Simulation summary

Within MS2, monoclinic Cu<sub>4</sub>Si<sub>2</sub>Se<sub>5</sub>S [Cm] (remark: doubtful: it includes the strain energy of another functional's geometry) is found to have an energy of mixing from Cu2SiS3 and Cu2SiSe3 in the Cmc21 structure of 8.310 meV/atom.

Within DFT (PBEsol), the (101) tetragonal Ta<sub>4</sub>NiP surface [P4/mcc] (7.6 Å film) is found to have a density of states within about 0.2 eV of the Fermi level of 0.928 states/eV per atom.

The (001) surface of Au8CuIn2 [Immm] (5.9 Å film) was studied in HISS, where its calculated band gap equals 0.0 eV.

The neutral point defect v<sub>Gd</sub> in monoclinic GdH<sub>2</sub>O<sub>2</sub>Cl [P2<sub>1</sub>/m] (24-atom cell) was studied in DD-r2SCANH, where its calculated gap between filled and empty levels equals 3.943 eV, its net spin moment of the cell equals 22 μB and its largest spin moment on one atom equals 6.956 μB.

Within DFT (r2SCAN), orthorhombic La<sub>2</sub>Zn<sub>7</sub>Ag [Amm2] is found to have a density of 7.069 g/cm³, a mean distance to the nearest neighbour of 2.672 Å, a lattice constant a of 6.093 Å, a lattice constant b of 6.260 Å, a lattice constant c of 10.39 Å and a mean distance from Zn to its 5 nearest neighbours of 2.586 Å.

Within PBEsol+DMFT, the (100) tetragonal TaCo<sub>4</sub>Ga<sub>3</sub> surface [I4/mmm] (4.1 Å film) is found to have a largest lasting moment of a d shell in the paramagnet of 0.460 μB, a largest instantaneous moment of a d shell of 1.500 μB and a mass enhancement of the quasiparticles of 1.591.

Within hybrid DFT (HSE06), a (001)-oriented film of ordered Mg<sub>2</sub>In<sub>2.5</sub>Ga<sub>0.5</sub> (about 14 Å thick (on the ordered crystal's own axes), with Pb for the outermost In) is found to have a work function of 3.8 eV.

Within MS1, a (11-20) film of LaFe2Si (about 8 Å thick (on the ordered crystal's own axes)) is found to have a net moment of 0.8 μB per atom.

Within hybrid DFT (HSE06), cubic Ca<sub>2</sub>NF [Fd-3m] is found to have a calculated band gap of 3.0 eV.

The neutral point defect Nb<sub>Zr</sub> in tetragonal Zr<sub>2</sub>NbPt<sub>9</sub> [P4/mmm] (24-atom cell) was studied in SCAN, where its density of states within about 0.4 eV of the Fermi level equals 0.728 states/eV per atom.

Within DD-r2SCANH, HP3-SiS<sub>2</sub> is found to have a calculated widest gap near the Fermi level of 4.857 eV and a calculated gap between filled and empty levels of 4.857 eV.

The point defect Zr<sub>In</sub> (site 2 of 6) in trigonal In<sub>2</sub>NP [P3m1] (1 in 18) was studied in r2SCAN+D3(BJ) (remark: doubtful: it includes the strain energy of another functional's geometry), where its substitution energy equals -1.7 eV.

orthorhombic Zn<sub>2</sub>CdHgAs<sub>8</sub> [C222] was studied in sX-LDA (remark: doubtful: it includes the strain energy of another functional's geometry), where its energy of mixing from ZnCdAs4 and ZnHgAs4 in the F222 structure equals -0.077 meV/atom.

Sc5In2GaN8 [Cm] was studied in hybrid DFT (HSE06), where its calculated widest gap near the Fermi level equals 2.358 eV and its calculated gap between filled and empty levels equals 2.358 eV.

A (001)-oriented film of Ag<sub>8</sub>Cu (about 11 Å thick ({311} on the underlying cubic axes)) was studied in DFT (r2SCAN), where its work function equals 4.2 eV.

the (110) orthorhombic RuCrP<sub>2</sub> surface [Pmc2<sub>1</sub>] (8.1 Å film) was studied in DFT (PBEsol) (remark: doubtful), where its density of states within about 0.2 eV of the Fermi level equals 0.650 states/eV per atom, its spin polarisation near the Fermi level equals 8.80 % and its largest spin moment on one atom equals 1.597 μB.

the (100) tetragonal Mg<sub>2</sub>HgZnSe<sub>4</sub> surface [I-42m] (5.9 Å film) was studied in DFT (PBEsol), where its surface energy equals 0.9 J/m².

Within DFT (r2SCAN), a sheet of Pb2SSe (remark: doubtful) is found to have an electron affinity of 2.7 eV.

Within DFT-LDA, the (001) monoclinic Mn<sub>3</sub>Co<sub>2</sub> surface [C2/c] (5.8 Å film) (remark: doubtful) is found to have a work function of 4.5 eV.

The point defect Te<sub>S</sub> (site 4 of 6) in trigonal ordered SnS<sub>1.5</sub>Se<sub>0.5</sub> [P3m1] (1 in 18) was studied in MACE-MPA-0+D3(BJ) (machine-learned potential), where its substitution energy equals 0.8 eV.

In2Te3 [R-3c] was studied in hybrid DFT (HSE06) (remark: doubtful: it includes the strain energy of another functional's geometry), where its energy of formation equals -0.3 eV per atom. When In2Te3 (F-43m) is measured, the formation enthalpy is -192 kJ/mol.

the (11-20) trigonal HgZn<sub>2</sub>Se<sub>2</sub>Te surface [P3m1] (8.4 Å film) was studied in hybrid DFT (HSE06), where its electron affinity equals 4.0 eV.

The neutral point defect Pd<sub>Zr</sub> in cubic ZrPd<sub>3</sub> [Pm-3m] (32-atom cell, Pd-rich) was studied in revTPSS (remark: doubtful: it includes the strain energy of another functional's geometry), where its defect formation energy equals -1.0 eV.

Within DFT (PBEsol), monoclinic WPO<sub>4</sub>F [C2/c] (remark: doubtful: the cells may be in different spin or electronic states, so their differences needn't come from the stated change) is found to have a volume of 13 Å³ per atom.

Within DFT (PBEsol), the point defect Co<sub>Ga</sub> (6-fold site) in a sheet of Ga<sub>2</sub>S<sub>3</sub> (1 in 16) (remark: doubtful) is found to have an electron affinity of 4.9 eV.

The point defect Pd<sub>Ag</sub> (next to 8 Ag and 4 Ga) in tetragonal Ag<sub>6</sub>GaSn [P4/mmm] (1 in 24) was studied in DFT (r2SCAN) (remark: doubtful), where its substitution energy equals -0.7 eV.

the (11-20) rhombohedral CdInPSe surface [R3m] (4.2 Å film) was studied in EV93, where its calculated smallest direct gap equals 2.077 eV.

rhombohedral ZnTe [R-3m] was studied in r2SCAN+D3(BJ), where its volume equals 28 Å³ per atom. When ZnTe (F-43m) is measured, the volume is 28.22 Å³/atom (diffraction).

A neutral V vacancy (site 2 of 2) in V3GaN [Cmcm] (30-atom cell, from the pure elements) was studied in PET-OMat-S (machine-learned potential), where its defect formation energy equals 2.1 eV.

The point defect Ge<sub>Al</sub> in trigonal In<sub>5</sub>AlN<sub>5</sub>As [P3m1] (1 in 4) was studied in DFT (r2SCAN), where its lattice constant a equals 3.565 Å, its lattice constant c equals 18.02 Å, its mean distance from the doped site to its 4 nearest neighbours equals 2.185 Å and its change in volume per atom equals 0.865 %.

Within DFT (r2SCAN), the neutral point defect Ti<sub>W</sub> (site 1 of 3) in trigonal Hf<sub>3</sub>Ti<sub>2</sub>W<sub>3</sub>C<sub>4</sub> [P3m1] (48-atom cell) is found to have a mean outward shift of the defect site's first shell of neighbours of -0.029 Å and a largest shift of a host atom of 0.160 Å.

monoclinic ZrTi<sub>2</sub>Sn<sub>2</sub>S<sub>10</sub> [C2/m] was studied in DFT-LDA, where its calculated smallest direct gap equals 0.568 eV.